Compound  Space group  Case  Method  Remark  Result  expt.
SnS2  I-42d  (110) surface, 9.5 Å film  r2SCAN+D3(BJ)  doubtful: it includes the strain energy of another functional's geometry  surface energy σ 0.8 J/m²  -
WSi3C4  P3m1, no. 156  (11-20) facet, 4.7 Å thin film  PET-MAD-S 1.6 (machine-learned potential)  -  surface energy σ 2.6 J/m²  -
AuIn2Sn2  C2/m, no. 12  -  PBE  -  volume per atom 26 Å³ per atom  -
PbSn3O4  -  two-dimensional structure  PBEsol  doubtful  ionization energy 4.8 eV  -
In2Bi  P-6m2  -  PBE  -  electronic density of states near the Fermi level (within about 0.2 eV) 0.460 states/eV per atom; average v_F 10.10 10⁵ m/s  -
Ac2O2BrCl  P4mm, no. 99  -  MACE-MPA-0+D3(BJ) (machine-learned potential)  -  mixing enthalpy with respect to P4/nmm AcOCl and P4/nmm AcOBr 6.503 meV atom⁻¹  -
ordered Zr0.5Ti0.5N  Pmmn, no. 59  (001) facet, 12.4 Å thin film  PBEsol  -  WF 3.0 eV  -
RuRhAl2  P4/mmm  -  PBEsol  -  elastic stiffness constant C33 371.8 GPa; elastic stiffness constant C44 124.0 GPa; Poisson's ratio (Voigt–Reuss–Hill average) 0.266  -
Ca2MgNi3H9  P-3m1, no. 164  -  revPBE  -  E_f -0.3 eV per atom  -
FeAlF5  Immm, no. 71  (100) facet, 5.4 Å thin film  RPBE  -  ionization energy 3.8 eV  -
wurtzite ZnTe  -  (11-20) facet, 10.7 Å thin film  LDA  doubtful: it includes the strain energy of another functional's geometry  surface energy σ 0.4 J/m²  ZnTe (F-43m): surface energy 0.56 J/m² ((110) face, fracture energy, fracture experiments)
beta1-Cu3Al  Fm-3m  -  PBE  -  length of lattice vector a 5.854 Å; theoretical density 7.205 g/cm^3; mean nearest-neighbor separation 2.535 Å; closest atom–atom distance 2.535 Å  a = 5.84 Å (DO_3)
face-centered cubic Rh  -  (111) facet, 8.9 Å thin film  r²SCAN  -  theoretical VBM–CBM gap 0.0 eV  bulk Rh (Fm-3m): band gap 0 eV (a metal, no gap)
ordered Sb2S1.5Se1.5  Pm, no. 6  -  HSE06+D3(BJ)  -  theoretical VBM–CBM gap 1.4 eV  Sb2S1.5Se1.5 (alloy, Pnma): band gap 1.33 eV (nanostructure, optical absorption)
zincblende InP  F-43m, no. 216  (110) facet, 12.5 Å thin film  r²SCAN  -  electron affinity (EA) 3.9 eV  electron affinity 4.4 eV ((110) face, derived from the photoelectric threshold)
HfPt2S5Te  Cm  -  r2SCAN+D3(BJ)  -  theoretical density 7.365 g/cm^3; mean nearest-neighbor separation 2.435 Å; length of lattice vector a 18.25 Å; cell parameter along the b axis 3.603 Å; c-axis length 5.879 Å; lattice parameter β (conventional cell) 92.23 degrees  -
CdZnCl2Br2  Cm, no. 8  -  r2SCAN+D3(BJ)  -  average interlayer distance d 6.052 Å  -
Hf6C5  C2/m  (110) surface, 14.0 Å film  PBEsol  -  mean nearest-neighbor separation 2.189 Å; height difference between the highest and lowest nuclei in the film 12.95 Å; closest atom–atom distance 2.089 Å  -
TiSi  -  (010) film, about 8 Å thick  PBE  -  WF 3.6 eV  -
Ru2GaBi  P2_1, no. 4  (001) facet, 5.1 Å thin film  PET-OMat-S (machine-learned potential)  doubtful  surface energy σ 0.5 J/m²  -
Co3Ga  P6_3/mmc, no. 194  -  PBEsol  -  magnetization M 1.0 μB/atom  -
LiNaClBr  R3m, no. 160  Se substituting for Br (Se_Br), 1-in-7 doping, with -1.5% equibiaxial strain parallel to (0001)  PBEsol  -  theoretical largest spacing between adjacent energy levels near the Fermi level 3.221 eV; theoretical E_LUMO − E_HOMO 0.000 eV  -
NiCuAl2  P4/mmm, no. 123  (110) facet, 6.2 Å thin film  PET-MAD-S 1.6 (machine-learned potential)  -  surface energy σ 1.4 J/m²  -
Nb2W2Mo  C2/m, no. 12  (100) facet, 19.4 Å thin film  LDA  -  WF 3.9 eV  -
CuCrSe2  R3m, no. 160  (11-20) facet, 7.3 Å thin film  PBE  -  largest atomic spin magnetic moment 3.466 μ_B  -
TiSnS3Te  P3m1, no. 156  neutral native Te interstitial (Te_i), periodic cell with 24 atoms  optB88-vdW  -  electronic density of states near the Fermi level (within about 0.4 eV) 0.378 states/eV per atom  -
MgHgZn4O6  Cm, no. 8  -  AM05  -  E_f -1.4 eV per atom  -
PbSO3  -  two-dimensional structure  PBE  -  E_f -1.2 eV per atom  -
TaWSi4  Cmmm, no. 65  neutral vacancy on the Si sublattice (V_Si) (next to 5 Si, 3 Ta and 2 W), 36-atom supercell, elemental reference states  PET-OMat-S (machine-learned potential)  -  E_form 2.6 eV  -
CuGaAl  F-43m, no. 216  (110) facet, 10.1 Å thin film  PET-OMat-S (machine-learned potential)  -  surface energy σ 1.1 J/m²  -
Ta2O5  P2/m, no. 10  N substituting for O (N_O) (site 1 of 3), 1 of 20 replaced  HSE06@PBE  doubtful  theoretical largest spacing between adjacent energy levels near the Fermi level 2.037 eV  undoped Ta2O5 (phase not stated): band gap 4.0 eV (approximate)
VFeB2  Amm2, no. 38  (010) facet, 4.5 Å thin film  PBE  -  WF 4.4 eV  -